{"compound": "ZrSiO4", "space_group": "P21/c", "method": "SevenNet-l3i5 (machine-learned potential)", "V/N [A^3/atom]": 10.4, "experiment": "ZrSiO4 (I41/amd): volume = 10.86 Å³/atom (diffraction)"}
{"compound": "TiMoN2", "space_group": "P-6m2", "system": "+2.4% uniaxial strain along [1-100]", "method": "PET-OMat-S (machine-learned potential)", "strain energy Es [meV atom⁻¹]": 6.840, "axial stress under uniaxial loading (tensile positive) [GPa]": 9.314}
{"compound": "Pb2Ge3Si3", "space_group": "Cm", "method": "PET-OMAD-S (machine-learned potential)", "wavenumber of the lowest-lying optical phonon at the Brillouin zone centre (negative if imaginary) [1/cm]": 32.56}
{"compound": "Al2ZnSe4", "system": "ultrathin sheet", "method": "SCAN", "E_vac − E_CBM [eV]": 3.34}
{"compound": "Nb3TaN4", "space_group": "R-3m", "system": "at 7.5 GPa", "method": "r2SCAN+SOC", "computed E_gap [eV]": 0.00}
{"compound": "HfZrSi2", "space_group": "Pmmn", "method": "LDA", "formation energy per atom [eV per atom]": -0.59}
{"compound": "CdCl2", "space_group": "Pbcn", "method": "GGA-PBEsol", "V/N [A^3/atom]": 23.9, "experiment": "CdCl2 (R-3m): volume = 24.94 Å³/atom (diffraction)"}
{"compound": "spinel Ga2MgO4", "space_group": "Fd-3m", "system": "-3% biaxial strain in the (001) plane", "method": "GGA-PBE", "remark": "doubtful", "hole effective mass (harmonic mean over directions) [m₀]": 1.437}
{"compound": "ZnO", "space_group": "R-3m", "system": "on the lattice of NiO", "method": "LDA+U", "computed E_gap [eV]": 1.47, "experiment": "unstrained ZnO (P63mc): band gap = 3.2 eV (300 K)"}
{"compound": "AlIrBi2O6", "space_group": "P4/mmm", "method": "GGA-PBEsol", "formation energy per atom [eV per atom]": -1.31}
{"compound": "RuBiO3", "space_group": "R3c", "system": "-1.2% biaxial strain in the (0001) plane", "method": "GGA-PBE", "computed E_gap [eV]": 0.00}
{"compound": "MoNb5C3B3", "space_group": "P3m1", "system": "at 7.5 GPa", "method": "r²SCAN", "density of electronic states g(E) within roughly 0.4 eV on either side of the Fermi level [states/eV per atom]": 0.407}
{"compound": "NbSSe", "system": "ultrathin sheet, +3% biaxial strain in its plane", "method": "AM05", "density of electronic states g(E) within roughly 0.2 eV on either side of the Fermi level [states/eV per atom]": 1.005, "strain energy Es [meV atom⁻¹]": 24.35, "mean normal membrane stress (tension positive) [N/m]": 3.655}
{"compound": "body-centered cubic Nb", "method": "MEAM (force field)", "V/N [A^3/atom]": 18.0, "experiment": "volume = 18.07 Å³/atom (diffraction)"}
{"compound": "SnFe3", "space_group": "Fm-3m", "method": "GGA-PBE", "remark": "without LO-TO splitting", "highest phonon wavenumber at q = 0 (without LO–TO splitting) [1/cm]": 242}
{"compound": "OsNbLi2O6", "space_group": "R3", "method": "GGA-PBE", "density of electronic states g(E) within roughly 0.2 eV on either side of the Fermi level [states/eV per atom]": 0.380, "spin polarisation of the electronic states near the Fermi level [%]": 43.80, "maximum site-projected spin moment [Bohr magnetons]": 1.514}